Simulation summary

silicon(IV) oxide (C222_1) by DFT-PBEsol → incompressibility 19 GPa [measured: SiO2 (amorphous, fused silica): bulk modulus = 37 GPa (298 K, adiabatic)]
Al2 N1 P1 (Pmc2_1), P = 12 GPa by DFT-r2SCAN → mean atomic volume 14 Å3/atom
Ag4CuGaAs (P4/mmm) by r2SCAN-L → E_form 0.1 eV per atom
Co2 Mo1 (Immm) by DFT-r2SCAN → lowest ω_opt(Γ) (< 0 if imaginary) 156.2 cm-1
Ba1 F6 Ta2 (P-31m) by M06-SX → calculated Eg 0.8 eV
I1 Li1 O6 Sr2 (R-3) by r2SCAN+D4 → calculated Eg 3.5 eV
La1 S1 Se1 Tl1 (P-6m2) by DFT-PBEsol → E_form -1.4 eV per atom
IrPt3 (Pm-3m) by r2SCAN+rVV10 (remark: doubtful) → Fermi-surface average of vF 3.761 10⁵ m/s
K2NiF4-type Sr2MnO4, biaxially strained by -1.2% in the (100) plane by DFT-r2SCAN (remark: not the ground state) → mean atomic volume 13 Å3/atom [measured: unstrained Sr2MnO4 (I4/mmm): volume = 12.80 Å³/atom (diffraction)]
ordered Ge0.5Si2.5N4 (F-43m), uniaxial strain ε = +0.8% along [111] by r2SCAN+D3(BJ)-ATM → mean atomic volume 8 Å3/atom
NiSi2 (Fm-3m), -1% biaxial strain in the (001) plane by DFT (LDA) → mean atomic volume 13 Å3/atom [measured: unstrained NiSi2 (Fm-3m): volume = 13.17 Å³/atom (diffraction)]
Cl2 Cs1 (C2/m) by DFT-r2SCAN → average first-shell bond length around the Cl site 2.462 angstrom
Al1 Co2 Ti2 (Immm) by r2SCAN+rVV10 → N(E) within ~0.2 eV of EF 0.588 states/eV per atom
Fr2Tl2I3Br (Pm) by PET-MAD-S 1.6 (machine-learned potential) → E_form -1.4 eV per atom
ordered SrS0.2Se0.8 (I4/mmm), P = 1 GPa by DFT-HSE06 → calculated minimum direct energy gap 3.118 eV
SrCaSc4O8 (F-43m), +0.75% biaxial strain in the (110) plane by DFT-HSE06 → lowest ω_opt(Γ) (< 0 if imaginary) 155.8 cm-1
Mg3ZnO4 (Pmmm), at 12 GPa by DFT-PBEsol → calculated Eg 3.3 eV
zinc-blende beryllium selenide by DFT-HSE06 → calculated Eg 3.5 eV [measured: band gap = 4.2 eV]
In1 S2 Sb1 (P4/mmm) by DFT-PBEsol → incompressibility 67 GPa
β-trisilicon tetranitride by HSE06+BSE → EB of the lowest-lying direct exciton 0.442 eV, refractive index at 589 nm including excitonic effects 2.057 [measured: refractive index = 2.04 (β, single crystal, at 589 nm, along c, immersion); Si3N4 (γ, spinel, Fd-3m): exciton binding energy = 0.65 eV (approximate)]
Cs1 K1 Na1 P1 (P-3m1) by MACE-MPA-0 (machine-learned potential) → Hill shear modulus 8.84 GPa, Hill-averaged Young's modulus 21.83 GPa, C11 34.76 GPa, C12 9.73 GPa, C13 6.62 GPa, C33 16.79 GPa
Ag1 Ni1 (Pm-3m) by DFT (LDA) (remark: without LO-TO splitting) → top zone-centre optical mode 233 cm-1
Ge2 Nb1 Si2 Ti1 (F222) by BEEF-vdW → mean atomic volume 15 Å3/atom
ordered In0.6Ga0.4As0.4Sb0.6 (R3m) by SevenNet-0 (machine-learned potential) → lowest ω_opt(Γ) (< 0 if imaginary) 25.86 cm-1